First-principles data

At the DFT (r2SCAN) level, HfMnSb2 (P-3m1) shows a max. atomic moment of 4.07 μB, a magnetisation μ0M of 0.53 T, an unsigned degree of spin polarisation at EF of 10 % and a lowest energy among non-FM spin configurations, referenced to FM of 17 meV per magnetic atom.

According to RPBE, the (111) TiPt7 surface (Fm-3m) (slab: large) has an adsorption energy of atomic hydrogen at the GGA-RPBE level of -0.41 eV, a *OH adsorption energy ΔE from RPBE of -0.81 eV and a RPBE adsorption energy of H relative to that of OH of 0.40 eV.

At the DFT (r2SCAN) level, the (21-31) LaRhIn surface (P-62m) shows a surface energy per unit area of 1.04 J/m2.

According to DFT (r2SCAN), Hf3NiC (Cmcm) has a bulk modulus B0 of 167 GPa.

According to r2SCAN+rVV10, Rb5TlSe4 (P21/m) has a magnetic moment per atom of 0.00 μB/atom.

At the DFT (r2SCAN) level, the (112) ZrPdSi surface (Pnma) shows an E_vac − EF of 4.23 eV.

According to r2SCAN+rVV10, the (100) RbCuTe3 surface (P21/c) (remark: may be polar) has a surface energy per unit area of 0.25 J/m2.

According to DFT (r2SCAN), La3Pd4Zn4 (Immm) has a crystal density of 8.14 g/cm^3, an E_hull (compound itself excluded from the hull) of -10 meV/atom, a cohesive energy of the solid of 3.82 eV/atom and a N(EF) of 0.49 per eV per atom.

At the hybrid DFT (HSE06) level, Sc2InSe4 (C2/m) shows a calculated direct gap Eg^dir of 2.16 eV and a calculated band gap with SOC of 1.93 eV.

At the r2SCAN+rVV10 level, the (001) CaB2C2 surface (I4/mcm) shows an E_vac − EF of 1.72 eV.

According to r2SCANh, InGa17O18(AsO4)6 (P1) has an E_f of -1.84 eV/atom.

According to DFT (r2SCAN), dilute-limit V incorporation in Ti15VN16 (Im-3m) has a dissolution energy of the dopant of -1.52 eV, a dopant solution energy at the solubility limit of 0.16 eV, a volume change per dopant atom of -0.8 Å³ and a dopant–vacancy binding energy of -0.05 eV.

According to r2SCAN+rVV10, Al4GeTe4 (I-4) has an E_f of -0.45 eV/atom.

At the DFT (r2SCAN) level, G-phase MnAl12 shows an E_f of -0.07 eV/atom.

At the hybrid DFT (HSE06) level, BiSbTeSe2 (R3m) shows a calculated band-gap energy of 0.59 eV. As measured, BiSbTeSe2 (alloy, R-3m) has a band gap of 0.16 eV (300 K, onset of infrared transmittance).

At the r2SCAN+U level, Ca3Cr2Si3O12 (Ia-3d) shows a bulk modulus B0 of 161 GPa. In experiments on it, the bulk modulus is 162 GPa (300 K, Brillouin scattering).

At the DFT (r2SCAN) level, boron in an interstitial position (B_i) in ZnRuO4 (P2/c) (remark: may include the filling of a band) shows a binding energy of a single interstitial B atom of 5.30 eV.

According to DFT (r2SCAN), V4GaN2 (Cmcm) has a max. atomic moment of 0.98 μB, a magnetisation μ0M of 0.00 T, an unsigned degree of spin polarisation at EF of 0.00 % and a lowest energy among non-FM spin configurations, referenced to FM of -9 meV per magnetic atom.

At the DFT (r2SCAN) level, Ti2Ni3Rh3 (Pmmm) shows a bulk modulus B0 of 223 GPa.

At the DFT (r2SCAN) level, DyIrIn (P-62m) shows an average volume per atom of 21.1 Å^3/atom.

According to DFT (r2SCAN), Y6MgFe2 (Immm) has an average energy of a set of vacancies of 0.96 eV.

At the DFT (r2SCAN) level, Ba4Rh (Cmce) shows a shear modulus G of 6 GPa and a Young's modulus of elasticity of 15 GPa.

At the DFT (r2SCAN) level, dilute-limit Sb incorporation in NbSi (Cmcm) shows a Sb solution energy E_sol of 2.22 eV, a dissolution energy of antimony at saturation of 2.31 eV and a misfit volume of Sb of 11.2 Å³.

At the hybrid DFT (HSE06) level, Ba7CaW8N24 (P1) shows a calculated band-gap energy of 2.34 eV.